Task: estimate the GGA-PBEsol result for tetragonal CaMnIrGe2 (space group I-4m2).
Answer: V/N 17 Å³/atom

Q: What does DFT-LDA give for trigonal Si6Ge5C (space group P31m)?
A: The V/N is 19 Å³/atom.

Q: What does GGA-PBEsol give for orthorhombic CrMoPt2Ni12 (space group Cmmm)?
A: The V/N is 11 Å³/atom.

Task: estimate the r²SCAN result for tetragonal Zr6MoRh (space group I4/mmm).
Answer: V/N 21 Å³/atom

Task: estimate the r²SCAN result for Hg3S2Se (space group Cc).
Answer: V/N 27 Å³/atom

Q: What does PET-MAD-S 1.6 (machine-learned potential) give for Be2Zn2Te3S (space group Cm)?
A: The V/N is 23 Å³/atom.

Q: What does GGA-PBEsol give for monoclinic CdSnO3 (space group P21/m)?
A: The V/N is 15 Å³/atom.

Task: estimate the PET-OMAD-S (machine-learned potential) result for orthorhombic BaCa2Sn (space group Cmcm).
Answer: V/N 38 Å³/atom

Q: What does HSE give for orthorhombic NbWNi2Ge2 (space group Pmn21)?
A: The V/N is 14 Å³/atom.

Q: What does GGA-PBEsol give for monoclinic Sc2RuGeSi (space group C2/m)?
A: The V/N is 17 Å³/atom.

Q: What does MACE-MPA-0 (machine-learned potential) give for orthorhombic Cu3SbTe4 (space group Fmm2)?
A: The V/N is 29 Å³/atom.

Q: What does GGA-PBEsol give for monoclinic YSn (space group P21/m)?
A: The V/N is 27 Å³/atom.

Q: What does r²SCAN give for tetragonal Ti2NbCo (space group P4/mmm)?
A: The V/N is 15 Å³/atom.

Task: estimate the SevenNet-0+D3(BJ) (machine-learned potential) result for Bi2Sb4SeTe8 (space group C2/m).
Answer: V/N 31 Å³/atom

Q: What does GGA-PBEsol give for tetragonal Mg2RhAu (space group P4/mmm)?
A: The V/N is 16 Å³/atom.

Q: What does r²SCAN give for monoclinic Ni3SiGe3 (space group Cm)?
A: The V/N is 14 Å³/atom.

As measured, ZnTe (F-43m) has a volume of 28.22 Å³/atom (diffraction).
Task: estimate the optB88-vdW result for ZnTe (space group P4/nmm).
Answer: V/N 29 Å³/atom

Q: What does DFT-LDA give for monoclinic TaTe3 (space group P21/m)?
A: The V/N is 26 Å³/atom.

Task: estimate the SevenNet-l3i5 (machine-learned potential) result for orthorhombic Ge3Sn5 (space group Fmm2).
Answer: V/N 31 Å³/atom

Q: What does HSE give for Nb4Ir4Ga2BiSb (space group I-4)?
A: The V/N is 19 Å³/atom.

Q: What does BEEF-vdW give for rhombohedral La2YGa6 (space group R-3m)?
A: The V/N is 23 Å³/atom.

Task: estimate the rev-vdW-DF2 result for Sn3SiS4Te4 (space group P1).
Answer: V/N 31 Å³/atom

Task: estimate the HSE result for Al4Te5S (space group Cm).
Answer: V/N 33 Å³/atom

Task: estimate the rev-vdW-DF2 result for Hg4TeSO8 (space group P2).
Answer: V/N 18 Å³/atom

Q: What does DFT-LDA give for tetragonal Li2BaAs2 (space group I4/mmm)?
A: The V/N is 21 Å³/atom.

Task: estimate the r²SCAN result for cubic B4As3P (space group P-43m).
Answer: V/N 13 Å³/atom

Task: estimate the PET-OMAD-S (machine-learned potential) result for orthorhombic Sr3Mg2Au3Sn (space group Amm2).
Answer: V/N 25 Å³/atom

Task: estimate the DFT-LDA result for MgZnPt6 (space group Fm-3m).
Answer: V/N 15 Å³/atom

Experiment gives ScSe (Fm-3m) a volume of 20.09 Å³/atom (diffraction).
Task: estimate the GGA-PBEsol result for rock-salt ScSe.
Answer: V/N 20 Å³/atom

Q: What does DFT-LDA give for tetragonal Ge2TeSe (space group P4/mmm)?
A: The V/N is 23 Å³/atom.

Q: What does r2SCAN+rVV10 give for orthorhombic ZrTaNbMoS8 (space group Pmm2)?
A: The V/N is 20 Å³/atom.

Task: estimate the PET-OMat-S (machine-learned potential) result for orthorhombic CaNi3CuAg (space group Amm2).
Answer: V/N 15 Å³/atom